With PET-OMAD-S (machine-learned potential), we obtain for wurtzite ZnS (P63mc) an atomic volume of 19.2 A^3/atom. In experiments on ZnS (P63mc), the volume is 19.81 Å³/atom (diffraction).
With PBE+D3(BJ), we obtain for AlB5P6 (Amm2) (at 1.5 GPa) an atomic volume of 15.6 A^3/atom.
Calculations on BaCaHfZrO₆ (I4̄) (-1% biaxial strain in the (100) plane) with DFT-PBEsol yield an atomic volume of 13.4 A^3/atom.
With MACE-MPA-0 (machine-learned potential), we obtain for ordered In₀.₅Ga₀.₅Te (P4/mmm) an atomic volume of 28.5 A^3/atom.
Calculations on SnGe₂SiO₈ (Immm) (+4.5% uniaxial strain along [001]) with rigid-ion Morse (force field) yield an atomic volume of 10.1 A^3/atom.
With DFT-PBEsol, we obtain for AgCu (P4/mmm) (+1.5% uniaxial strain along [001]) an atomic volume of 14.1 A^3/atom.
Calculations on Pt2P (Fm-3m) with DFT-r2SCAN yield an atomic volume of 15.6 A^3/atom.
Calculations on GaSb₃N₄ (P4̄3m) with DFT-r2SCAN yield an atomic volume of 16.6 A^3/atom.